crystal & space group & system & theory & remark & E_vac − E_F [eV] & lab value \\
\hline
CoZn & P63/mmc & (10-10) surface, 9.0 Å film & GGA-PBE & - & 4.5 & - \\
hcp Fe & P63/mmc & (10-11) surface, 11.2 Å film & GGA-PBE & doubtful & 5.0 & Fe (α): work function 4.5 eV (polycrystal, from Richardson plot, thermionic emission) \\
Ti2NbN3 & Immm & (001) surface, 13.7 Å film & GGA-PBE & - & 3.4 & - \\
clinocervantite (diantimony tetroxide) & - & (001) face, d_slab = 6.5 Å & revPBE & - & 4.6 & - \\
rock-salt LuBi & Fm-3m & (001) surface, 12.5 Å film & DFT-LDA & - & 4.4 & - \\
Si2Zr3 & P4/mbm & (100) face, d_slab = 7.1 Å & GGA-PBE & - & 3.6 & - \\
CeLaTeI2 & R3m & sheet, 1 layer & PBE+D3(BJ) & - & 3.8 & - \\
VNiSi & F-43m & (110) surface, 7.8 Å film & GGA-PBE & - & 4.8 & - \\
Pd & Fm-3m & (111) surface, 11.4 Å film & GGA-PBEsol & - & 5.4 & work function 5.44 eV ((111) face) \\
MoNbS6W & Cm & 2D sheet, 1-layer slab & DFT-LDA & - & 6.1 & - \\
LaSbTe & P4/nmm & (100) surface, 10.9 Å film & GGA-PBEsol & - & 4.3 & - \\
CsCl-type HgLi & - & (110) face, d_slab = 6.9 Å & GGA-PBEsol & doubtful & 3.8 & - \\
N3NbTa2 & P-62m & (10-10) face, d_slab = 17.7 Å & RPBE & - & 3.9 & - \\
HfGa2-type Al2Ti & - & (001) face, d_slab = 12.2 Å & vdW-DF-cx & - & 4.0 & - \\
titanium nitride (TiN) & - & (110) face, d_slab = 8.9 Å & GGA-PBEsol & - & 3.1 & TiN (Fm-3m): work function 4.5 eV \\
Nb2C & P-3m1 & (11-20) surface, 4.7 Å film & GGA-PBE & - & 3.4 & - \\
AsClTa & R3m & 2D sheet, layer count 3 & GGA-PBE & doubtful & 4.9 & - \\
alpha-tantalum & - & (110) face, d_slab = 13.9 Å & r²SCAN & - & 4.8 & work function 4.8 eV (bcc, (110) face) \\
CHfN2Ti2 & Imm2 & (010) face, d_slab = 6.5 Å & GGA-PBEsol & - & 3.1 & - \\
AlLuNiRe & F-43m & (110) face, d_slab = 4.4 Å & GGA-PBEsol & - & 3.1 & - \\
ordered W0.2Mo0.8 & Fmmm & (010) face, d_slab = 8.9 Å & GGA-PBEsol & - & 4.7 & - \\
ScAgGe & P-62m & (10-10) surface, 3.9 Å film & GGA-PBEsol & - & 4.2 & - \\
ordered Zr0.8Ti0.2C & C2/m & (100) face, d_slab = 19.0 Å & r²SCAN & - & 3.4 & - \\
Al2CS & R3m & (11-20) face, d_slab = 5.2 Å & GGA-PBEsol & - & 4.4 & - \\